Simulation summary

r²SCAN gives Sb substituting for Sn in SnGe4C (space group P3m1) (1 in 4) a density of electronic states g(E) within roughly 0.4 eV on either side of the Fermi level of 0.178 states/eV per atom.
LDA predicts that Zn substituting for Co in CoNiSi4 (space group P4/mmm) (1 in 4) has a density of electronic states g(E) within roughly 0.4 eV on either side of the Fermi level of 0.262 states/eV per atom.
MACE-MPA-0 (machine-learned potential) predicts that a 2D sheet of BaSr3F4I4 (remark: doubtful: the cell and its end members may not have kept one structure) has a mixing energy relative to isostructural SrFI and BaFI sheets of 7.974 meV per atom.
In the lab, GeSe (Pnma) shows an electron affinity of 4.27 eV (ionisation energy less the band gap). LDA gives a 2D sheet of alpha-germanium(II) selenide (N = 2 layers) a conduction band minimum below the vacuum level of 3.73 eV.
HSE06@PBE gives a 2D sheet of SnPtS4 (space group P2/m) (N = 2 layers) an E_vac − E_VBM of 6.67 eV.
r²SCAN gives a 2D sheet of TaMoSe2S2 a density of electronic states g(E) within roughly 0.4 eV on either side of the Fermi level of 0.464 states/eV per atom and a mixing energy relative to isostructural TaMoSe4 and TaMoS4 sheets of -3.844 meV per atom.
r2SCAN+rVV10 predicts that a N atom occupying an O lattice site (site 2 of 3) in molybdic anhydride-II (space group P2_1/m) (sublattice concentration 1/24) has a cell length a of 3.886 angstrom, a lattice constant b of 3.690 angstrom, a cell length c of 7.107 angstrom, an average distance from the dopant site to its 2 nearest neighbors of 1.990 angstrom and a ΔV_atom/V_atom of 0.361 %.
In the lab, Sc2O3 (Ia-3) shows a band gap of 5.9 eV (single crystal). HSE06 gives scandium sesquioxide (Sc2O3) (space group C2/m) a calculated largest gap near E_F of 5.550 eV and a calculated energy gap between occupied and unoccupied states of 5.550 eV.
r2SCAN+rVV10 predicts that a 2D sheet of HfZrSe4 (space group C2/m) (N = 2 layers) has a conduction band minimum below the vacuum level of 5.14 eV.
PET-OMat-S (machine-learned potential) predicts that the (10-10) surface of VNbC2 (space group R-3m) (3.6 Å film) has a surface energy of 2.46 J m⁻².
Measurements on Ge (diamond, Fd-3m) find a work function of 5 eV. PBEsol predicts that the (0001) surface of Ge (space group P63/mmc) (5.0 Å film) has a WF of 4.25 eV.
RPBE predicts that a slab model of the (110) surface of cobalt disilicide (CoSi2) (approx. thickness 11 Å, Pt instead of the outermost Si) has a WF of 5.05 eV.
r²SCAN predicts that ScTlS2(11-20) surface (space group P6_3/mmc) (t_film = 7.5 Å) has a conduction band minimum below the vacuum level of 2.89 eV.
PET-MAD-S 1.6 (machine-learned potential) gives NaLiVBiO6 (space group R3) a second-order elastic constant C44 of 22.17 GPa, a maximum zone-centre phonon frequency ω_max of the modelled cell of 759.2 cm⁻¹, a ΔH_mix relative to Li2VBiO6 (R3) and Na2VBiO6 (R3) of -2.253 meV per atom, a Poisson's ratio ν_H in the Hill approximation of 0.229, a speed of sound (longitudinal, polycrystalline) of 4.310 km s⁻¹ and a transverse sound velocity v_t of the polycrystalline aggregate of 2.555 km s⁻¹.
r2SCAN+D3(BJ)-ATM predicts that neutral antisite P on the Al sublattice (site 2 of 2) in GaAl4P5 (space group Imm2) (relative to the pure elements, supercell of 30 atoms) (remark: doubtful: it includes the strain energy of another functional's geometry) has a defect formation energy of 3.47 eV.
PBE predicts that PdPt3Ge2Si2 (space group Pm) has a ΔE_f of -0.54 eV atom⁻¹.
PBE+rVV10L predicts that a 2D sheet of AsP (space group C2) (N = 2 layers) has a conduction band minimum below the vacuum level of 4.17 eV.
PET-OMat-S (machine-learned potential) predicts that Ni8Ag2Cu2SnSb3 (space group I4/mmm) has a polycrystalline shear modulus in the Voigt-Reuss-Hill approximation of 31.78 GPa, a VRH-averaged elastic modulus E of 88.42 GPa, a maximum zone-centre phonon frequency ω_max of the modelled cell of 230.5 cm⁻¹ and a Poisson's ratio ν_H in the Hill approximation of 0.391.
PBE gives Cd2TeSe (space group P-4m2) a cell length a of 4.539 angstrom and a cell length c of 6.397 angstrom.
RPBE predicts that the (100) surface of HfTiO4 (space group C2/m) (5.0 Å film) has an E_vac − E_VBM of 5.57 eV.
PBEsol predicts that a Cl atom occupying an O lattice site (next to 1 Ti) in macedonite (lead(II) titanate) (sublattice concentration 1/18) (remark: doubtful: the moment doesn't fit the electron count, so bands are partly filled on this k-mesh) has a total magnetization of the cell of 0.739 μB and a maximum atom-resolved spin moment of 0.200 μB.
PET-OMAD-S (machine-learned potential) gives CsBSe3(001) surface (space group P2_1/c) (t_film = 8.9 Å) a surface energy of 0.26 J m⁻².
CHGNet 0.3.0 (machine-learned potential) gives the (11-20) surface of NaSn2As2 (space group R-3m) (6.1 Å film) a surface energy of 0.22 J m⁻².
LDA predicts that a neutral interstitial H atom in Mg2CdZn2O5 (space group Cm) (relative to the pure elements, supercell of 30 atoms) (remark: doubtful: it includes the strain energy of another functional's geometry) has a defect formation energy of -0.12 eV.